DFT results

According to MACE-MPA-0 (machine-learned potential), CdGaAsS (space group R3m) (remark: without LO-TO splitting) has an ω_max(Γ) of 275 cm-1.
According to MACE-MPA-0 (machine-learned potential), AgFeS2 (silver iron sulfide) (space group I-4) has a volume of 19.5 Å3/atom. Experimentally, AgFeS2 (I-42d) has a volume of 20.04 Å³/atom (diffraction).
At the PET-MAD-S 1.6 (machine-learned potential) level, V3Zn4 (space group P6/mmm) (remark: without LO-TO splitting) shows an ω_max(Γ) of 273 cm-1.
At the DD-r²SCANH level, MgS (space group F-43m) shows a theoretical direct band gap of 5.569 eV.
At the r2SCAN level, CsBeBrCl2 (space group Cc) (under uniaxial strain of -2.4% in the [100] direction) (remark: without LO-TO splitting) shows an ω_max(Γ) of 610 cm-1.
At the optPBE-vdW level, LaCuSe2 (space group R-3m) (remark: without LO-TO splitting) shows an ω_max(Γ) of 298 cm-1.
According to evGW0@r²SCAN, SrTe (space group P63/mmc) (-2.4% uniaxial strain along [11-20]) has a theoretical direct band gap of 3.421 eV. Measurements on unstrained SrTe (Fm-3m) find a smallest direct gap of 3.6 eV (optical spectroscopy).
At the r2SCAN level, MgLu2SiO6 (space group R-3) (remark: doubtful: two programs disagree under PBEsol) shows a linear birefringence (e-ray index minus o-ray index) of -0.035.
According to PET-MAD-S 1.6 (machine-learned potential), Mg3ZnS3Te (space group R3m) has a volume of 24.2 Å3/atom.
According to mBEEF, Y3AuCu2 (space group P4/mmm) has a density of states N(E) averaged over approximately EF ± 0.2 eV of 0.557 states/eV per atom.
According to WC, Ti6N (space group P-31m) (ε_biax = +0.5% in the (0001) plane) has a density of states N(E) averaged over approximately EF ± 0.2 eV of 0.907 states/eV per atom.
At the BEEF-vdW level, BaLa3 (space group P4/mmm) shows an incompressibility of 20 GPa.
At the r2SCAN level, LaNiSb (space group F-43m) (remark: without LO-TO splitting) shows an ω_max(Γ) of 162 cm-1.
At the MACE-MPA-0 (machine-learned potential) level, W2MnCr3 (space group Amm2) shows a ΔEf of 0.08 eV per atom.
According to r2SCAN, CsNaPbF6 (space group P312) has a volume of 21.4 Å3/atom.
According to r2SCAN, PbCl2F (space group I4/mmm) (remark: doubtful: the cell and its end members may not have kept one structure) has an E_mix (ref. PbF3 and PbCl3, both Fm-3m) of -11.28 meV atom⁻¹.